{"formula": "rock-salt IK", "xc": "r²SCAN+D3", "remark": "without LO-TO splitting", "maximum zone-center phonon frequency (no LO-TO splitting) [cm⁻¹]": 108, "measured": "IK (Fm-3m): highest zone-centre phonon 101 cm⁻¹ (film, far-infrared transmission)"}
{"formula": "rock-salt SSr", "sg": "Fm-3m", "xc": "PBE+D3", "remark": "without LO-TO splitting", "maximum zone-center phonon frequency (no LO-TO splitting) [cm⁻¹]": 187, "measured": "zone-centre TO phonon 194 cm⁻¹ (NaCl type)"}
{"formula": "CGeV2 MAX phase", "xc": "PBEsol, harmonic, on the crystal relaxed again in that", "remark": "without LO-TO splitting", "maximum zone-center phonon frequency (no LO-TO splitting) [cm⁻¹]": 700}
{"formula": "tetragonal F2HK", "xc": "LAK", "remark": "without LO-TO splitting", "maximum zone-center phonon frequency (no LO-TO splitting) [cm⁻¹]": 1282, "measured": "highest zone-centre phonon 1450 cm⁻¹ (infrared absorption between 90 and 293 K)"}